Calculated properties

crystal & symmetry & case & experiment & method & remark & result \\
\hline
InAlO3 & #12 & - & - & BEEF-vdW & - & conduction-band effective mass 0.27 m0 \\
Nb2WTiSi4 & #25 & - & - & DFT (PBEsol) & - & DOS within ~0.2 eV of EF 0.495 states/eV per atom; VRH shear modulus G 53.76 GPa; Young's modulus E in the Hill approximation 146.6 GPa; Voigt-Reuss-Hill Poisson ratio ν_VRH 0.364; longitudinal sound velocity vl (polycrystalline) 5.870 km/s; aggregate shear-wave velocity VS 2.717 km/s \\
SrCu2O3 & #65 & under 10 GPa pressure & - & vdW-DF-C09 & - & DOS within ~0.4 eV of EF 0.305 states/eV per atom \\
CaBe2PAs & #107 & lattice fixed to that of SrBe2PAs & - & rSCAN & - & calculated energy band gap 1.05 eV \\
LiThNSe & R-3m & - & - & HSE06 hybrid DFT & - & calculated energy band gap 2.73 eV \\
HgPbS2 & Cm & - & - & BEEF-vdW & - & harmonic mean of the directional hole effective masses 0.488 m0 \\
tetragonal yttrium dicarbide & - & (001) in-plane biaxial strain of +2% & - & rSCAN & - & DOS within ~0.2 eV of EF 0.249 states/eV per atom; mean carrier speed at the Fermi energy 9.508 10⁵ m/s; strain-induced change in total energy 8.399 meV atom⁻¹; ⟨σ∥⟩ (tension positive) 4.758 GPa \\
GaSiCN & #156 & lattice fixed to that of AlSiCN & - & HSE06+BSE & - & real part of the complex refractive index at 589 nm with excitonic effects 2.579 \\
Hf2TiSiO8 & #119 & - & - & HSE06 hybrid DFT & - & calculated energy band gap 5.34 eV \\
Ba3MgO4 & #221 & - & - & r2SCAN meta-GGA & - & conduction-band effective mass 0.30 m0 \\
Ti2ZrZn & #99 & - & - & MACE-MPA-0 (machine-learned potential) & - & lowest optical phonon frequency at Γ (imaginary shown as negative) 114.1 cm^-1 \\
orthorhombic silicon(IV) sulfide & - & -1.5% uniaxial strain parallel to [100] & unstrained SiS2 (Ibam): volume 24.65 Å³/atom (diffraction) & PET-MAD-S 1.6+D3(BJ) (machine-learned potential) & - & cell volume per atom 24.5 Å³ per atom \\
Hf4CN3 & #164 & - & - & r2SCAN meta-GGA & - & cell volume per atom 11.9 Å³ per atom \\
ordered Sr2Si0.5Ge0.5O4 & #22 & - & - & BLYP+D3(BJ) & - & formation enthalpy -3.09 eV per atom \\
Co2AuSn2 & #156 & under 3 GPa pressure & - & revTPSS & - & DOS within ~0.2 eV of EF 0.768 states/eV per atom; spin polarization near the Fermi level -38.12 %; maximum site-projected spin moment 0.768 Bohr magnetons \\
AgInSeS & #24 & - & - & r2SCAN meta-GGA & - & crystal density 5.282 g/cm^3; ⟨dNN⟩ 2.532 angstrom; a-axis lattice constant 5.929 angstrom; lattice parameter b 6.094 angstrom; lattice constant c 11.61 angstrom; average distance between Se and its 4 nearest neighbours 2.638 angstrom \\
Li2AgSO4F & P-42m & - & - & DFT (PBEsol) & - & conduction-band effective mass 0.53 m0 \\
tin(II) selenide & #11 & under 1.5 GPa pressure & SnSe (Fm-3m) at ambient pressure: volume 27.27 Å³/atom (diffraction) & PET-MAD-S 1.6 (machine-learned potential) & - & cell volume per atom 28.6 Å³ per atom \\
Ga4PAs2Bi & #38 & - & - & DFT-LDA & - & cell volume per atom 23.5 Å³ per atom \\
Zr3NiAgCuAl3 & P-6 & - & - & PET-OMat-S (machine-learned potential) & - & VRH shear modulus G 47.74 GPa; Young's modulus E in the Hill approximation 125.9 GPa; C11 169.2 GPa; C12 69.22 GPa; C13 105.9 GPa; C33 140.6 GPa \\
Si2CGe & #31 & +2.4% uniaxial strain parallel to [010] & - & GFN1-xTB (tight binding) & - & cell volume per atom 16.4 Å³ per atom \\
Ga4GeSb2Te & #121 & - & - & MACE-MPA-0 (machine-learned potential) & - & C44 32.39 GPa; Voigt-Reuss-Hill Poisson ratio ν_VRH 0.289; longitudinal sound velocity vl (polycrystalline) 3.885 km/s; aggregate shear-wave velocity VS 2.117 km/s; Debye temperature (elastic) 229.8 K \\
ordered Hf0.75Ti0.25S2 & #12 & - & - & MGGAC & - & calculated lowest direct bandgap 0.752 eV \\
Ge2PtSe3S3 & #8 & - & - & r²SCAN+rVV10 & - & harmonic mean of the directional hole effective masses 0.448 m0; max. Γ phonon freq. (computed cell) 341.4 cm^-1; alloy formation enthalpy from the C2/m parent compounds Ge2PtS6 and Ge2PtSe6 15.89 meV atom⁻¹ \\
Ag3Al & Cmmm & - & Ag3Al (P4332): resistivity 36.4 μΩ cm (298 K) & DFT (PBEsol) & - & ρ(300 K) 6.1 μΩ cm \\
Ti3AuN2 & #194 & - & - & r2SCAN meta-GGA & - & DOS within ~0.4 eV of EF 0.550 states/eV per atom \\
NbTiC2 & #123 & - & - & WC & - & cell volume per atom 10.6 Å³ per atom \\
ordered Sc0.5In0.5N & #166 & - & - & DFT (PBEsol) & - & ε(0) 42.9 \\
NbPt3Zn2 & #123 & - & - & r²SCAN+SOC & - & cell volume per atom 14.8 Å³ per atom \\
Co6Zn3Si2Ge & Cmmm & +2% biaxial strain in the (001) plane & - & HSE06 hybrid DFT & without LO-TO splitting & highest phonon wavenumber at q = 0 (without LO–TO splitting) 360 cm^-1 \\
GeSiCSn & #9 & under 2.5 GPa pressure & - & DFT (PBEsol) & without LO-TO splitting & highest phonon wavenumber at q = 0 (without LO–TO splitting) 768 cm^-1 \\
MgCu4In & F-43m & - & - & r²SCAN+SOC & - & formation enthalpy -0.12 eV per atom \\